Simulation summary

[r2SCAN+U] NbCrF6 (space group P-1) (remark: without LO-TO splitting): highest zone-center phonon = 601 cm⁻¹
[r²SCAN] Sn4Ir4Sr3 (space group I-43m) (remark: without LO-TO splitting): highest zone-center phonon = 236 cm⁻¹
[r²SCAN] AgSrF4 (space group I4/mcm) (remark: without LO-TO splitting): highest zone-center phonon = 443 cm⁻¹
[r²SCAN] RuBi2O6 (space group C2/m) (remark: without LO-TO splitting): highest zone-center phonon = 795 cm⁻¹
[r²SCAN] NASICON-type AgZr2P3O12 (remark: without LO-TO splitting): highest zone-center phonon = 1209 cm⁻¹
[r²SCAN] ScAl3N4 (space group Cm) (remark: without LO-TO splitting): highest zone-center phonon = 751 cm⁻¹
[r²SCAN] beta-CuB4O7 (remark: without LO-TO splitting): highest zone-center phonon = 1221 cm⁻¹
[r2SCAN+rVV10] NaCl-type MnTe (remark: without LO-TO splitting): highest zone-center phonon = 135 cm⁻¹; vs expt.: MnTe (F-43m): highest zone-centre phonon = 190 cm⁻¹ (film, 17 K, Raman scattering)
[r²SCAN] Mo2ZnBaO8 (space group P-3m1) (remark: has imaginary modes; without LO-TO splitting): highest zone-center phonon = 959 cm⁻¹
[r²SCAN] In2Ba3TeO9 (space group P-3m1) (remark: has imaginary modes; without LO-TO splitting): highest zone-center phonon = 752 cm⁻¹
[r²SCAN] TlBe2BO3F2 (space group R32) (remark: without LO-TO splitting): highest zone-center phonon = 1306 cm⁻¹
[r²SCAN] RuAsO4 (space group I41md) (remark: without LO-TO splitting): highest zone-center phonon = 810 cm⁻¹
[r²SCAN] ErSF (space group P4/nmm) (remark: without LO-TO splitting): highest zone-center phonon = 379 cm⁻¹
[r2SCAN+rVV10] BeHgTe2 (space group P-4m2) (remark: without LO-TO splitting): highest zone-center phonon = 441 cm⁻¹
[r2SCAN+rVV10] FeGeOSe (space group Pca21) (remark: has imaginary modes; without LO-TO splitting): highest zone-center phonon = 529 cm⁻¹
[r2SCAN+rVV10] Bi2Cs3Br9 perovskite (remark: without LO-TO splitting): highest zone-center phonon = 195 cm⁻¹; vs expt.: highest zone-centre phonon = 191.1 cm⁻¹ (powder, 295 K, Raman scattering)
[r²SCAN] PdSr2BaO5 (space group Immm) (remark: has imaginary modes; without LO-TO splitting): highest zone-center phonon = 558 cm⁻¹
[r²SCAN] stannite-type SnCdCu2Se4 (remark: without LO-TO splitting): highest zone-center phonon = 228 cm⁻¹
[r2SCAN+rVV10] Ga2Se3 (space group I41md) (remark: without LO-TO splitting): highest zone-center phonon = 307 cm⁻¹
[r2SCAN+rVV10] ordered Ba0.25Ca0.75S (space group P63/mmc) (remark: without LO-TO splitting): highest zone-center phonon = 335 cm⁻¹
[r²SCAN] TlLi4F7 (space group F-43m) (remark: without LO-TO splitting): highest zone-center phonon = 594 cm⁻¹
[r2SCAN+rVV10] La2Se3 (space group Pnma) (remark: without LO-TO splitting): highest zone-center phonon = 199 cm⁻¹
[r²SCAN] NbAlCa2O6 (space group P21/c) (remark: without LO-TO splitting): highest zone-center phonon = 831 cm⁻¹
[r2SCAN+rVV10] Tl2Cs3Cl9 (space group R-3c) (remark: without LO-TO splitting): highest zone-center phonon = 275 cm⁻¹
[r²SCAN] NiBiIO6 (space group P-31c) (remark: without LO-TO splitting): highest zone-center phonon = 715 cm⁻¹
[r²SCAN] HfYSbO6 (space group P-31c) (remark: without LO-TO splitting): highest zone-center phonon = 685 cm⁻¹
[r²SCAN] CuLuPbSe3 (space group Cmcm) (remark: without LO-TO splitting): highest zone-center phonon = 185 cm⁻¹
[r²SCAN] tetragonal double perovskite WCaSr2O6 (remark: has imaginary modes; without LO-TO splitting): highest zone-center phonon = 838 cm⁻¹; vs expt.: WCaSr2O6 (P21/c): highest zone-centre phonon = 818 cm⁻¹ (powder, Raman)
[r²SCAN] RhRb2F6 (space group P-3m1) (remark: without LO-TO splitting): highest zone-center phonon = 577 cm⁻¹
[r²SCAN] MnMgN2 (space group R-3m) (remark: without LO-TO splitting): highest zone-center phonon = 688 cm⁻¹
[r²SCAN] SrSeO3 (space group Pnma) (remark: without LO-TO splitting): highest zone-center phonon = 817 cm⁻¹
[r2SCAN+U] FeCuAg2O4 (space group P2/m) (remark: without LO-TO splitting): highest zone-center phonon = 613 cm⁻¹